Calculated properties

SCAN run on In5P4Sb in I-4m2, no. 119 finished: calculated lowest direct bandgap = 0.318 eV
HSE06@PBE run on Cs2Al2Br3Cl3 in Fmm2, on the lattice of Cs2Tl2Br3Cl3 (remark: doubtful: a control may not isolate what it is meant to, or may not be quite as described) finished: calculated lowest direct bandgap = 3.155 eV
PBE run on BrIKLi in R3m, no. 160, at 1.5 GPa finished: CBM effective mass = 0.36 mₑ
PBE run on RbMgScN2 in P-4m2 finished: reciprocal of the direction-averaged inverse hole effective mass = 1.566 mₑ, Hill shear modulus = 18.57 GPa, Young's modulus (Voigt–Reuss–Hill average) = 49.09 GPa, C11 = 119.3 GPa, C12 = 50.50 GPa
PBE+D3(BJ) run on HfSSe in P3m1, no. 156, +1% biaxial strain in the (0001) plane, other dimensions held finished: mean nearest-neighbour (NN) spacing = 2.587 angstrom, shortest center-to-vertex distance in the Hf coordination polyhedron = 2.542 angstrom, longest Hf bond length in the first coordination shell = 2.677 angstrom
PBEsol run on NTe2TiZr, atomically thin sheet, -0.75% biaxial strain in its plane finished: average DOS within approximately ±0.2 eV of the Fermi level = 0.377 states/eV per atom, strain energy = 1.702 meV atom⁻¹, average in-plane stress (tensile positive) = -1.824 N/m
PBE run on BaMgO6ReSr in F-43m, no. 216, +1.5% uniaxial strain along [001] finished: average DOS within approximately ±0.2 eV of the Fermi level = 0.392 states/eV per atom, electron spin polarization in an energy window around E_F = 78.96 %, maximum local spin moment = 0.729 μ_B, strain energy = 1.256 meV atom⁻¹, uniaxial stress (tension positive) = 2.172 GPa
r2SCAN run on Li2PbSn in P4/mmm, no. 123, +3% uniaxial strain along [110] (remark: doubtful: the k-mesh, or the interpolation on it, may be too coarse) finished: average DOS within approximately ±0.2 eV of the Fermi level = 0.366 states/eV per atom, avg. Fermi velocity v_F = 10.57 10⁵ m/s
PBE+D3(BJ) run on AlBi2Cl2Pd3 in I-4m2, no. 119, at 0.5 GPa finished: a-axis lattice constant = 3.612 angstrom, lattice constant c = 26.40 angstrom, mass density = 8.051 g/cm3, mean nearest-neighbour (NN) spacing = 2.695 angstrom, shortest center-to-vertex distance in the Cl coordination polyhedron = 2.769 angstrom, longest Cl bond length in the first coordination shell = 2.769 angstrom
PBE run on CaCO3 in Ama2 finished: a-axis lattice constant = 8.527 angstrom, lattice parameter b = 6.547 angstrom, lattice constant c = 4.602 angstrom, mass density = 2.587 g/cm3, mean nearest-neighbour (NN) spacing = 1.512 angstrom, shortest center-to-vertex distance in the O coordination polyhedron = 1.295 angstrom [expt.: a = 8.472, b = 7.157, c = 4.127 Å (293 K, diffraction, on the paper's own axes); CaCO3 (trigonal (marble), R-3c): density = 2.71 g/cm³]
PBEsol run on low quartz (O2Si), +1.5% biaxial strain in the (0001) plane finished: strain perpendicular to the (0001) plane = -0.176 %
r2SCAN run on AlN2Sc in P4/mmm, no. 123, +3% biaxial strain in the (100) plane finished: calculated lowest direct bandgap = 1.049 eV